formula	space group	case	functional	computed minimum direct energy gap [eV]	experimental value
3C-AlN	-	+0.8% axial strain in the [111] direction	PBE0	6.362	AlN (F-43m): smallest direct gap = 5.93 eV (film, spectroscopic ellipsometry)
half-Heusler TiCoAs	F-43m	under 2.5 GPa pressure	HSE06	2.841	-
AgH<sub>4</sub>InO<sub>4</sub>	P2/m	-	LDA	0.220	-
InAl<sub>3</sub>B<sub>2</sub>N<sub>6</sub>	P3m1	-	GW (G0W0 from PBE)	1.977	-
La<sub>2</sub>YScO<sub>6</sub>	P3m1	-	PBE0	5.664	-
Ca<sub>2</sub>PbCl<sub>6</sub>	P-3m1	-	LAK	4.757	-
rock-salt TlBr	Fm-3m	-	HSE06@PBE	2.516	TlBr (Pm-3m): smallest direct gap = 3.05 eV (optical)
Ag<sub>3</sub>Cl<sub>2</sub>Br	P-6m2	-	revPBE+D3(BJ)	0.769	-